Experimentally, unstrained SiO2 (phase not stated) has a band gap of 9.0 eV (indirect). We ran HSE06@PBE on beta-quartz SiO2 (+1.5% biaxial strain in the (10-10) plane) and found that its theoretical band gap is 7.34 eV.
As measured, GaAl3O6 (alloy, R-3c) has a band gap of 7.88 eV (film, XPS energy-loss onset). When GaAl3O6 in Cm, no. 8 is calculated with r²SCAN, the theoretical band gap is 4.52 eV.
When VSSe in P3m1, no. 156 (+1.6% biaxial strain in the (0001) plane) is calculated with LDA, the theoretical band gap is 0.00 eV.
We ran PBE on Y2CoO4 in I4/mmm, no. 139 and found that its theoretical band gap is 0.00 eV.
We ran HSE06@PBE on In2GaAlN4 in P3m1, no. 156 (-1.6% biaxial strain in the (0001) plane) and found that its theoretical band gap is 1.46 eV.
In the lab, unstrained CsBr (Pm-3m) shows a band gap of 7.3 eV. When B2 CsBr (on the lattice of CsAu) is calculated with GLLB-SC, the theoretical band gap is 8.26 eV.
When ScAsGa4Al2N8 in I-4m2, no. 119 is calculated with PBE, the theoretical band gap is 0.00 eV.
When Ti3PtSi4 in Pm, no. 6 (+2% uniaxial strain along [001], other dimensions held) is calculated with PBEsol, the theoretical band gap is 0.00 eV.
Experiment gives CdZn4S5 (alloy, F-43m) a band gap of 3.25 eV (film, 190 nm, optical absorption). We ran SCAN on CdZn4S5 in R3m (+2.25% uniaxial strain along [0001], other dimensions held) and found that its theoretical band gap is 1.96 eV.
When SrAl2HfO6 in R32, no. 155 (on the lattice of BaAl2HfO6) is calculated with HSE06, the theoretical band gap is 5.01 eV.
We ran HSE06@PBE on W4SeTe7 in P3m1, no. 156 and found that its theoretical band gap is 1.01 eV.
In experiments on unstrained RbBr (rocksalt, Fm-3m), the band gap is 7.4 eV. When B2 RbBr (+2.25% uniaxial strain along [110], other dimensions held) is calculated with r2SCANh, the theoretical band gap is 5.49 eV.
We ran HSE06 on ScAlN2 in P4/mmm, no. 123 and found that its theoretical band gap is 1.82 eV.
Measurements on CuAlTe2 (I-42d) find a band gap of 2.06 eV (approximate). We ran PBEsol on CuAlTe2 in I-42d, no. 122 and found that its theoretical band gap is 1.15 eV.
When ZrSi4C5 in P3m1 is calculated with HSE06@PBE, the theoretical band gap is 1.37 eV.
When In2CuSn in Pm is calculated with r²SCAN, the theoretical band gap is 0.00 eV.